tetragonal AgIn3As2Se2 (space group P-4m2, tetragonal)
functional: r²SCAN
V/N: 28.2 Å³ per atom

monoclinic Ga3AlP3As (space group Cm, monoclinic)
functional: WC
theoretical minimum vertical band gap: 1.401 eV

In2GaAl2P5 (space group R3m), +2.4% uniaxial strain along [1-100]
functional: r²SCAN
lowest zone-center optical phonon frequency (negative if imaginary): 44.67 cm-1
average high-frequency dielectric constant: 8.680
isotropically averaged refractive index n(λ → ∞): 2.946

tetragonal Nd2NiZn4Ga4 (space group P4/mmm, tetragonal)
functional: GGA-PBE
V/N: 19.3 Å³ per atom

rhombohedral Pb2SSe (space group R-3m, rhombohedral)
functional: r2SCAN+rVV10
V/N: 27.5 Å³ per atom

orthorhombic CdZnSSe (space group Pmm2, orthorhombic), on the lattice of PbZnSSe
functional: WC
theoretical minimum vertical band gap: 0.388 eV
measured: Cd0.5Zn0.5S0.5Se0.5 (wurtzite, P63mc): band gap = 2.45 eV (film, 300 K, optical transmission)

trigonal Ni3AuAg2 (space group P-3m1, trigonal)
functional: MACE-MPA-0 (machine-learned potential)
stiffness matrix element C11: 216.5 GPa
stiffness matrix element C12: 98.80 GPa
stiffness matrix element C13: 65.13 GPa
stiffness matrix element C33: 251.3 GPa
stiffness matrix element C44: 26.48 GPa

trigonal Zr4Al2CN (space group P-3m1, trigonal)
functional: PET-OMAD-S (machine-learned potential)
enthalpy of formation: -0.97 eV/atom

tetragonal EuPb3 (space group P4/mmm, tetragonal), +5.4% shear strain between [110] and [001]
functional: GGA-PBEsol
nearest-neighbor distance averaged over all atoms: 3.359 angstrom
shortest bond length from Eu to its first coordination sphere: 3.359 angstrom
distance from europium to the furthest atom in its first coordination sphere: 3.489 angstrom

In4Ga4SSe7 (space group Pm), -2.4% uniaxial strain along [010]
functional: r2SCAN+D3(BJ)
m_e*: 0.16 m0

rhombohedral MnVO3 (space group R-3, rhombohedral), at 6 GPa
functional: GGA-PBE
a: 4.968 angstrom
lattice parameter c: 13.98 angstrom
mass density: 5.131 g/cm³
nearest-neighbor distance averaged over all atoms: 1.910 angstrom
shortest bond length from Mn to its first coordination sphere: 2.003 angstrom
distance from manganese to the furthest atom in its first coordination sphere: 2.162 angstrom

matlockite-type BaFCl (space group P4/nmm)
functional: r²SCAN
a: 4.400 angstrom
lattice parameter c: 7.229 angstrom
mass density: 4.551 g/cm³
nearest-neighbor distance averaged over all atoms: 2.839 angstrom
measured: a = 4.38, c = 7.23 Å (E01 type, X-ray diffraction), density = 4.51 g/cm³ (tetragonal, 291 K)

LaY4N5 (space group R-3m), +1% biaxial strain in the (0001) plane
functional: PET-MAD-S 1.6 (machine-learned potential)
lowest zone-center optical phonon frequency (negative if imaginary): 70.82 cm-1

carbon (C), freestanding sheet
functional: PBE+D3(BJ)
workfunction: 4.25 eV

tetragonal KLaZr2O6 (space group P4/mmm, tetragonal)
functional: GGA-PBE
theoretical band gap: 3.00 eV

rhombohedral ScBiAl2O6 (space group R3, rhombohedral), -0.8% uniaxial strain along [0001]
functional: MACE-MPA-0 (machine-learned potential)
V/N: 10.7 Å³ per atom